| Compound | Space group | Case | Method | Remark | Result | experimental value |
|---|---|---|---|---|---|---|
| Ga2SeS | - | sheet, +2% uniaxial strain along a shortest lattice vector, other dimensions held | hybrid DFT (HSE06) | doubtful | ionization potential (IP) 6.40 eV | - |
| MgO | F-43m | on the lattice of ZnO | DFT (r2SCAN) | - | isotropic shear modulus μ (Hill approximation) 46.60 GPa; Young's modulus (Voigt–Reuss–Hill average) 124.7 GPa; single-crystal elastic constant C11 157.0 GPa; single-crystal elastic constant C12 113.8 GPa; single-crystal elastic constant C44 77.48 GPa | unstrained MgO (Fm-3m): Young's modulus = 294.7 GPa (ceramic, 298 K, sample density 3.506 g/cm3); unstrained MgO (rock salt, Fm-3m): shear modulus = 130.3 GPa (single crystal, 300 K, Brillouin light scattering with XRD) |
| LiInSnO4 | Pmc21 | - | DFT (r2SCAN) | - | electron effective mass m* 0.30 m0 | - |
| cubic gold (Au) | Im-3m | - | LDA+SOC | - | density of electronic states g(E) within roughly 0.2 eV on either side of the Fermi level 0.309 states/eV per atom; average Fermi velocity 13.01 10⁵ m/s | - |